Calculated properties

La4O12Ti3 (space group R-3) was studied in DFT (PBEsol), where its average volume per atom equals 12.1 Å3/atom. Measurements on it find a volume of 12.33 Å³/atom (diffraction). Within DFT (PBEsol), FeMnPt2 (space group Pmmm) is found to have an average volume per atom of 13.6 Å3/atom. Within rev-vdW-DF2, AlB2Sb3 (space group Cmcm) is found to have an average volume per atom of 21.0 Å3/atom. CHf5N4 (space group R-3m) (-1.5% axial strain in the [1-100] direction) was studied in PET-MAD-S 1.6 (machine-learned potential), where its average volume per atom equals 11.7 Å3/atom. Within PET-OMat-S (machine-learned potential), Al3Fe3O4S4 (space group R3m) is found to have an average volume per atom of 14.0 Å3/atom. Within MACE-MPA-0 (machine-learned potential), hafnium dioxide (space group Pca2_1) (+1% axial strain in the [100] direction) is found to have an average volume per atom of 11.3 Å3/atom. Measurements on unstrained HfO2 (P21/c) find a volume of 11.53 Å³/atom (diffraction). LiNaNb2O6 (space group R3) was studied in vdW-DF-C09, where its average volume per atom equals 11.4 Å3/atom. Within r2SCAN+D3(BJ), GdN (space group Fm-3m) is found to have an average volume per atom of 15.2 Å3/atom. Measurements on it find a volume of 15.62 Å³/atom (diffraction). Within PET-OMat-S (machine-learned potential), MnNi2Zn (space group Pmmm) is found to have an average volume per atom of 12.1 Å3/atom. Mn2Zr Laves phase was studied in PET-OMat-S (machine-learned potential), where its average volume per atom equals 14.4 Å3/atom. Within DFT (PBEsol), AlBiLiNbO6 (space group Pm) is found to have an average volume per atom of 11.8 Å3/atom. Within DFT (PBE), Co2NiPtSi4 (space group Pm) is found to have an average volume per atom of 12.8 Å3/atom. Within DFT (PBE), tantalum phosphide (space group P-6m2) is found to have an average volume per atom of 15.9 Å3/atom. Within vdW-DF-C09, β-silicon nitride (P63 before optimization) is found to have an average volume per atom of 10.6 Å3/atom. Experimentally, it has a volume of 10.39 Å³/atom (150 K, diffraction). cubic lanthanum aluminum oxide (+1% (001) biaxial strain) was studied in LAK, where its average volume per atom equals 11.2 Å3/atom. As measured, unstrained LaAlO3 (Pm-3m) has a volume of 11.08 Å³/atom (diffraction). Ga3AlN4 (space group Cm) (-1.5% uniaxial strain along [001]) was studied in GFN1-xTB (tight binding), where its average volume per atom equals 12.7 Å3/atom.